According to BEEF-vdW, substitutional zirconium on the nickel site (Zr_Ni) in InNi3 [Pm-3m, #221] (1 in 24) (remark: doubtful: it includes the strain energy of another functional's geometry) has a substitution energy of -0.71 eV. According to PBEsol, P substituting for Te (next to 2 V and 1 Zr) in a sheet of ZrV2Te6 (1 in 18) has a density of states N(E) averaged over approximately E_F ± 0.4 eV of 0.662 states/eV per atom and a largest atomic spin magnetic moment of 1.110 Bohr magnetons. At the EAM (force field) level, Ni2PdTi3 [P4/mmm, #123] (remark: doubtful: it relaxed to a cell whose proportions differ from the given one's by over 8%) shows a Hill shear modulus of 35.93 GPa, a VRH Young's modulus of 98.69 GPa, an elastic tensor component C11 of 146.0 GPa, an elastic tensor component C12 of 112.8 GPa, an elastic tensor component C13 of 127.8 GPa and an elastic tensor component C33 of 143.8 GPa. According to SCAN+rVV10, In2ScN3 [P-3m1, #164] has an effective mass of electrons of 0.17 m0. At the r2SCAN level, the (100) facet of InCu8 [I4/mmm, #139] (15.5 Å film) shows an average nearest-neighbour interatomic distance of 2.477 Å, a film thickness measured between the outermost atomic centers of 13.98 Å and a shortest interatomic contact of 2.380 Å. According to sX-LDA, the (100) facet of LiNaTe [P4/nmm, #129] (6.7 Å film) has a theoretical lowest direct bandgap of 2.039 eV. At the r2SCAN level, the (10-10) facet of wurtzite cadmium(II) selenide (7.5 Å film) shows an EA of 4.23 eV. As measured, CdSe (P63mc) has an electron affinity of 4.95 eV (approximate value). At the HISS level, the (11-20) facet of Pb2K2AsSb [P3m1, #156] (8.8 Å film) shows an EA of 2.36 eV. According to r2SCAN, the (100) facet of AlIn4P4Sb [I-4m2, #119] (8.4 Å film) (remark: doubtful: it includes the strain energy of another functional's geometry) has a specific surface energy of 0.64 J/m². According to r2SCAN, a (100)-oriented film of NiPtFe (about 8 Å thick (on the ordered crystal's own axes), with Co for the outermost Fe) has a density of states N(E) averaged over approximately E_F ± 0.2 eV of 0.856 states/eV per atom, an electron spin polarization in an energy window around E_F of -65.92 % and a largest atomic spin magnetic moment of 3.210 Bohr magnetons. At the r2SCAN level, neutral antisite phosphorus on the aluminum sublattice (P_Al) (site 2 of 3) in Al3NP2 [P-4m2, #115] (48-atom cell) shows a theoretical largest gap near E_F of 0.574 eV and a theoretical gap between the highest occupied and lowest unoccupied levels of 0.000 eV. At the HSE06 level, the (100) facet of ordered Hg0.2Zn0.8Te [Imm2, #44] (6.5 Å film) shows a theoretical electronic band gap of 2.32 eV. According to r2SCAN, substitutional aluminum on the manganese site (Al_Mn) in Mn3Ag4Te8 [R-3m, #166] (1 in 6) has a density of states N(E) averaged over approximately E_F ± 0.4 eV of 0.445 states/eV per atom, an electron spin polarization in an energy window around E_F of 45.55 %, a total magnetization of the cell of 18.23 Bohr magnetons and a largest atomic spin magnetic moment of 4.167 Bohr magnetons. At the vdW-DF3-opt2 level, a neutral interstitial carbon atom (C_i) in Pt2YGe2 [P4/nmm, #129] (30-atom cell, from the pure elements) (remark: doubtful: it includes the strain energy of another functional's geometry) shows a formation enthalpy of 2.53 eV. According to r2SCAN+rVV10, the (311) surface of USi3 [Pm-3m] (12.0 Å film) has a work function Φ of 4.06 eV. At the PBEsol level, a (110)-oriented film of SnPd2Y (about 7 Å thick, with Ni for the outermost Pd) shows a density of states N(E) averaged over approximately E_F ± 0.2 eV of 0.525 states/eV per atom. At the HISS level, ordered BiI0.5Br2.5 [P1, #1] shows a theoretical electronic band gap of 3.72 eV. According to r2SCAN, Sr4Mg3 [P6/mmm] has a density of states N(E) averaged over approximately E_F ± 0.4 eV of 1.037 states/eV per atom. According to r2SCAN+D3(BJ), Ta2W2MoS10 [Cm] has a formation energy from the elements of -1.13 eV/atom. At the PET-OMAD-S (machine-learned potential) level, Mg5SrS6 [C2/m, #12] shows a Debye characteristic temperature from elastic data of 484.7 K. At the PET-MAD-S 1.6 (machine-learned potential) level, neutral antisite phosphorus on the gallium sublattice (P_Ga) (site 1 of 2) in Ga2InP3 [R3, #146] (24-atom cell, from the pure elements) shows a formation enthalpy of 2.43 eV. According to rMS-RPBEl, a 2D sheet of ordered InTe0.5Se0.5 [P-3m1, #164] (2 layers) has an EA of 4.33 eV. According to r2SCAN-L, Cr4InAuS8 [F-43m, #216] has a largest atomic spin magnetic moment of 2.949 Bohr magnetons. According to HSE06, the (10-11) facet of PdRh [P-3m1, #164] (9.1 Å film) has a density of states N(E) averaged over approximately E_F ± 0.2 eV of 0.895 states/eV per atom. According to PBEsol, substitutional carbon on the nitrogen site (C_N) (4-fold site) in TaLaN2O [P2_1/m, #11] (1 in 12) (remark: doubtful) has a theoretical largest gap near E_F of 1.439 eV. Measurements on undoped TaLaN2O (monoclinic perovskite, C2/m) find a band gap of 1.95 eV (powder, UV-vis diffuse reflectance). At the r2SCAN level, neutral interstitial titanium (Ti_i) in Ti6N [P-31m, #162] (28-atom cell) shows a maximum host-atom displacement of 0.479 Å. At the MACE-MPA-0 (machine-learned potential) level, substitutional gallium on the silicon site (Ga_Si) (next to 3 C) in Ge2SiC [Pm, #6] (1 in 6) shows a substitution energy of 0.37 eV. According to r2SCAN, the (100) facet of ordered W0.75Mo0.25 [I4/mmm, #139] (4.5 Å film) has an average nearest-neighbour interatomic distance of 2.573 Å, a film thickness measured between the outermost atomic centers of 2.143 Å and a shortest interatomic contact of 2.564 Å. At the PET-MAD-S 1.6 (machine-learned potential) level, GaAu2MgBa [I-4m2, #119] (remark: doubtful: it relaxed to a cell whose proportions differ from the given one's by over 8%) shows an elastic tensor component C44 of 26.17 GPa, a ν (Hill average) of 0.363, a v_L (polycrystal) of 3.084 km s⁻¹, an isotropic aggregate V_S of 1.431 km s⁻¹ and a Debye characteristic temperature from elastic data of 166.8 K. At the GAM level, InGaAl4As6 [Cm] shows a formation energy from the elements of 0.05 eV/atom. According to PBEsol, neutral antisite cobalt on the germanium sublattice (Co_Ge) in Co4Zr3Ge2Si2 [Immm, #71] (33-atom cell, from the pure elements) has a formation enthalpy of 1.86 eV. According to HISS, the (100) facet of AlIn2Sc5 [I4/mmm, #139] (6.7 Å film) has a theoretical electronic band gap of 0.00 eV.